In the lab, Mg (P63/mmc) shows a Debye temperature of 400 K (low-temperature value). With revPBE, we obtain for hcp Mg [P63/mmc] a Debye temperature ΘD from the average sound velocity of 395.0 K.
Experimentally, unstrained KSrCO3F (P-6m2) has a size of the birefringence of 0.1117 (at 532 nm, refractive indices measured at five wavelengths). With GGA-PBEsol, we obtain for KSrCO3F [P-6m2] (+0.75% uniaxial strain along [0001]) a lowest zone-center optical phonon frequency (negative if imaginary) of 65.47 cm^-1, an average ε∞ of 2.367, a long-wavelength refractive index n∞ averaged over polarisation directions of 1.539 and a birefringence (ne − no) of -0.122.
In the lab, AlIn3P4 (alloy, P63mc) shows a band gap of 2.05 eV (nanostructure, 300 K, cathodoluminescence). With PBE0@PBE, we obtain for AlIn3P4 [Pmm2] (constrained to the In3AlAs4 lattice) a theoretical minimum vertical band gap of 1.843 eV.
With PBEsol+D3(BJ)+SOC, we obtain for CuAu-I AlAs2Ga (ε = +1% along [100], all other strain components zero) a theoretical minimum vertical band gap of 1.026 eV.
With GGA-PBEsol, we obtain for pseudocubic CdIn2Se4 (+6.75% [110]/[001] shear strain) (remark: without LO-TO splitting) a highest optical phonon frequency at Γ of 209 cm^-1.
With PBE+D3(BJ), we obtain for SeTeW [R3m] a mass density of 9.843 g/cm3, a ⟨dNN⟩ of 2.603 Å, a cell parameter a of 3.393 Å, a c-axis length of 19.82 Å and an average distance from the W site to its 6 nearest neighbors of 2.631 Å.
Calculations on WMoN2 [P-3m1] (+1.5% uniaxial strain along [0001]) with GGA-PBE yield an atomic volume of 10.2 Å³/atom.
Calculations on CoCu5 [P4/mmm] with MACE-MPA-0 (machine-learned potential) yield an atomic volume of 11.9 Å³/atom.
With GGA-PBE, we obtain for V2Mn3Ga3 [P63/mcm] a cell parameter a of 7.376 Å and a c-axis length of 4.975 Å.
Calculations on HfSiC2 [P63mc] with SevenNet-l3i5+D3(BJ) (machine-learned potential) yield an elastic constant C44 of 27.41 GPa and a Poisson's ratio from the Hill-averaged bulk and shear moduli of 0.358.
Calculations on N6Nb3Ta2Zr [Cm] with PET-MAD-S 1.6 (machine-learned potential) yield an incompressibility of 243 GPa.
With r²SCAN, we obtain for InO3Sc [P3m1] (under biaxial strain of +2.4% in the (11-20) plane, other dimensions fixed) a ⟨dNN⟩ of 2.140 Å, a shortest O–neighbor distance in the first coordination shell of 2.011 Å and a maximum first-shell bond length around oxygen of 2.970 Å.
With DFT-LDA, we obtain for KO6Sn2Y [P4/mmm] (remark: doubtful: it includes the strain energy of another functional's geometry) a formation energy from the elements of -2.40 eV per atom.
Experiment gives unstrained O3PbSn (Fd-3m) a band gap of 2.8 eV (powder, UV-vis diffuse reflectance). Calculations on cubic perovskite O3PbSn (constrained to the BaSnO3 lattice) with PBE0@PBE yield a theoretical minimum vertical band gap of 4.434 eV.
Calculations on B2CGePb [Ima2] (at a pressure of 12 GPa) with GGA-PBE yield a N(E) within ~0.2 eV of EF of 0.149 states/eV per atom.
With rev-vdW-DF2, we obtain for AlNbTe4 [I222] (+2.25% [010]/[001] shear strain) a ⟨dNN⟩ of 2.639 Å, a shortest Nb–neighbor distance in the first coordination shell of 2.633 Å and a maximum first-shell bond length around niobium of 2.636 Å.
Calculations on LaO6ScY2 [P3m1] with SevenNet-l3i5 (machine-learned potential) yield a formation energy from the elements of -3.40 eV per atom.
Calculations on Co5CuPt2 [P3m1] (under biaxial strain of +1.5% in the (0001) plane, other dimensions fixed) with GGA-PBEsol yield a N(E) within ~0.2 eV of EF of 0.930 states/eV per atom, a spin polarization near the Fermi level of -62.86 %, a largest local spin magnetic moment μ_spin of 1.879 Bohr magnetons and an average in-plane stress (σxx + σyy)/2 (tensile > 0) of 7.954 GPa.
With PBE+D3(BJ), we obtain for N2SiZn [R3m] an atomic volume of 10.6 Å³/atom.
In experiments on SSeSn (alloy, P-3m1), the band gap is 1.59 eV (nanostructure, diffuse reflectance). Calculations on SSeSn [P63mc] ((0001) plane strained biaxially by -0.8%) with GW (G0W0@PBE) (remark: doubtful: the step to a band edge, which was taken from another method's bands, may not hold here) yield a theoretical bandgap energy of 1.11 eV.
With GGA-PBEsol, we obtain for Cu3SeTaTe3 [R3m] (under biaxial strain of +2.4% in the (10-10) plane, other dimensions fixed) (remark: doubtful) an average in-plane stress (σxx + σyy)/2 (tensile > 0) of 1.959 GPa.
Calculations on Ca2In2O5 [Ima2] ((001) plane strained biaxially by +1%) with PBE+D3 (remark: doubtful: the differences between the cells may be largely numerical noise or rounding) yield a harmonic average of the effective mass of holes over crystal directions of 0.904 mₑ.
Calculations on Mg3CdZn4O8 [Pm] with GGA-PBE yield an electron effective mass of 0.22 mₑ.
With GGA-PBEsol, we obtain for CoPt2Rh [C2/m] (under uniaxial strain of -1% in the [001] direction) a cell parameter a of 8.920 Å, a unit-cell parameter b of 2.705 Å, a c-axis length of 4.614 Å, a mass density of 16.75 g/cm3, a ⟨dNN⟩ of 2.659 Å and a shortest Pt–neighbor distance in the first coordination shell of 2.654 Å.